Computed values

AlNi (R-3m), +1.5% biaxial strain in the (0001) plane by PBE -> atomic volume 13 Å³/atom; vs measured: unstrained AlNi (Pm-3m): volume = 11.96 Å³/atom (diffraction)
Tl (P63/mmc), +0.5% biaxial strain in the (0001) plane by PBEsol (remark: doubtful: the k-mesh, or the interpolation on it, may be too coarse) -> atomic volume 30 Å³/atom; vs measured: unstrained Tl (P63/mmc): volume = 28.57 Å³/atom (297 K, diffraction)
W2Ta3C5 (R-3m), under 6 GPa by MACE-MPA-0 (machine-learned potential) -> atomic volume 11 Å³/atom
β-titanium by PBEsol -> atomic volume 16 Å³/atom; vs measured: volume = 17.68 Å³/atom (298 K, diffraction)
Sn3S5Se (P3m1) by r2SCAN+rVV10 -> atomic volume 24 Å³/atom
InNi2Sb (Pmn2_1), -1% [100] uniaxial strain by PET-OMat-S (machine-learned potential) -> atomic volume 17 Å³/atom
GeCO4 (F-43m) by PBE -> atomic volume 15 Å³/atom
WNiBa2Se6 (Fm-3m) by PBEsol -> atomic volume 24 Å³/atom
CoPt (Pm-3m) by WC -> atomic volume 13 Å³/atom; vs measured: CoPt (P4/mmm): volume = 13.34 Å³/atom (diffraction)
Zr2PbBaO6 (Pmm2), +2% equibiaxial strain in (001) by PBE -> atomic volume 15 Å³/atom
Ti2IrRuSi4 (Pm) by PBEsol -> atomic volume 14 Å³/atom
Ti8CN3 (C222), under 12 GPa by PBEsol -> atomic volume 12 Å³/atom